Calculated properties

## Ge2Sb2Se5 (P-3m1, trigonal), -1% uniaxial strain along [1-100]
rev-vdW-DF2 results
cell parameter a: 3.982 angstrom
unit-cell edge length c: 32.81 angstrom
theoretical density: 5.738 g/cc
average nearest-neighbour interatomic distance: 2.765 angstrom
d_min(Ge–first shell): 2.633 angstrom
d_max from Ge to its first coordination shell: 2.826 angstrom

## NiMn2Cr (Fm-3m, cubic)
r²SCAN results
remark: doubtful
volume per atom: 12.8 Å³/atom

## InPt2 (P6_3/mmc, hexagonal)
HSE results
formation energy: -0.53 eV per atom

## TiWN (P4/nmm)
GGA-PBEsol results
electronic density of states near the Fermi level (within about 0.2 eV): 0.649 states/eV per atom
VRH shear modulus G: 125.3 GPa
Young's modulus E in the Hill approximation: 326.4 GPa
elastic stiffness coefficient c11: 427.8 GPa
elastic stiffness coefficient c12: 128.3 GPa
elastic stiffness coefficient c13: 228.1 GPa

## OsMn5 (Amm2, orthorhombic)
MACE-MPA-0 (machine-learned potential) results
remark: without LO-TO splitting
highest-frequency Γ mode without LO–TO splitting: 235 cm^-1

## LiBC (P63/mmc)
LDA results
hole effective mass (harmonic mean over directions): 0.611 m0

## H4MnO2Cl2 (C2/m), -1.5% uniaxial strain along [001]
GGA-PBEsol results
remark: not the ground state
volume per atom: 12.6 Å³/atom
experiment: unstrained H4MnO2Cl2 (C2/m): volume 13.22 Å³/atom (diffraction)

## MgCd4S4Te (Imm2, orthorhombic)
WC results
volume per atom: 26.2 Å³/atom

## ZnHg3STe3 (R3m, rhombohedral)
evGW@r²SCAN results
calculated E_g: 0.37 eV

## RhCaRbF6 (F-43m, cubic)
WC results
formation energy: -2.44 eV per atom

## Al3Ni3PtCo (P4mm, tetragonal)
PBEsol+SOC results
electronic density of states near the Fermi level (within about 0.2 eV): 0.666 states/eV per atom

## Ti3GaN (Cmcm)
r²SCAN results
electronic density of states near the Fermi level (within about 0.2 eV): 0.556 states/eV per atom
VRH shear modulus G: 114.8 GPa
Young's modulus E in the Hill approximation: 280.3 GPa
polycrystalline Poisson's ratio ν (Hill average): 0.220
polycrystalline P-wave velocity: 7.578 km/s
polycrystalline transverse sound velocity: 4.539 km/s

## Au3Ag4 (Immm)
SevenNet-l3i5 (machine-learned potential) results
formation energy: -0.05 eV per atom

## 2H-TaS2 (P63/mmc)
optB88-vdW results
electronic density of states near the Fermi level (within about 0.2 eV): 0.815 states/eV per atom

## MnK2F5 (P4/mmm, tetragonal)
PET-OMat-S (machine-learned potential) results
remark: not the ground state; without LO-TO splitting
highest-frequency Γ mode without LO–TO splitting: 549 cm^-1

## FeGaI6 (Cm)
HSE06+D3 results
volume per atom: 47.3 Å³/atom